## Rb₂AgGaAs₂ (Ibam)
r2SCAN+rVV10 results
calculated bandgap: 0.8 eV

## delta-TaON
r2SCAN results
calculated bandgap: 1.9 eV
experimental value: TaON (P21/c): band gap = 2.5 eV

## BaTi₂O₅ (Cmcm)
r2SCAN results
calculated bandgap: 2.5 eV
experimental value: BaTi2O5 (C2): optical gap = 3.4 eV (roughly, at an unstated temperature, from the optical absorption edge, on a single crystal)

## TlOH (R3m)
HSE06 results
calculated bandgap: 2.5 eV

## Li₅Ni₄GaTi₂O₁₂ (C2)
HSE06 results
calculated bandgap: 4.2 eV

## CuAsTe (C2/c)
HSE06 results
calculated bandgap: 0.5 eV

## CaPtAuRhO₆ (P2/m)
HSE06 results
calculated bandgap: 0.8 eV

## Zr₂BeGeTe (Pmmn)
r2SCAN+rVV10 results
calculated bandgap: 0.0 eV

## monazite-type CaSO₄ (P2₁/c)
HSE06 results
calculated bandgap: 8.4 eV

## BaHgGeSe₄ (Ama2)
HSE06 results
calculated bandgap: 2.1 eV
experimental value: band gap = 2.49 eV (orthorhombic)

## NdGd₃Ge₄O₁₄ (R3̄m)
r2SCAN results
remark: 4f levels left out
calculated bandgap: 3.4 eV

## D019 WIr₃ (P6₃/mmc)
r2SCAN results
calculated bandgap: 0.0 eV

## SnGe₄Si₂ (P1̄)
HSE06 results
calculated bandgap: 0.9 eV

## Ag₂SiO₃ (Pca2₁)
r2SCAN+rVV10 results
calculated bandgap: 0.9 eV

## Li₂Ti₂O₃ (R3̄m)
r2SCAN results
calculated bandgap: 0.5 eV

## Gd3PSe3 (Pm-3m)
r2SCAN results
calculated bandgap: 0.4 eV

## MgNb6O16 (P1)
HSE06 results
calculated bandgap: 4.1 eV

## FeOsSi₄ (Cmce)
r2SCAN results
calculated bandgap: 0.8 eV

## BeB₂C₄ (Cm)
GW (G₀W₀@r2SCAN) results
calculated bandgap: 0.5 eV

## layered LiRhO₂ (R3̄m)
r2SCAN results
calculated bandgap: 1.9 eV

## AcHO (P4/nmm)
HSE06 results
calculated bandgap: 4.0 eV

## B₂AsP (I4̄2d)
G0W0 with spin-orbit coupling results
calculated bandgap: 2.0 eV

## ordered Zr₀.₅Ti₀.₅RuRhAl (I4̄2d)
HSE06 results
calculated bandgap: 0.4 eV

## YNbCo₂Sb₂ (P4̄m2)
HSE06 results
calculated bandgap: 1.2 eV

## TaOF₃ (I4/m)
HSE06 results
calculated bandgap: 5.8 eV

## ZnGaO(BO₃) (Pnma)
HSE06 results
calculated bandgap: 4.6 eV

## CuGa₂AsSe₂ (I4̄m2)
r2SCAN results
calculated bandgap: 0.2 eV

## Gd3Mg2AlSi2O12 (I41/acd)
r2SCAN results
calculated bandgap: 4.0 eV

## LiCu₂TaS₄ (P4̄2m)
HSE06 results
calculated bandgap: 2.9 eV

## MgAlAsSe (R3m)
r2SCAN+rVV10 results
calculated bandgap: 2.0 eV

## CuTa₃O₈ (P1̄)
r2SCAN results
calculated bandgap: 1.2 eV

## KMgP (P4/nmm)
HSE06 results
calculated bandgap: 2.6 eV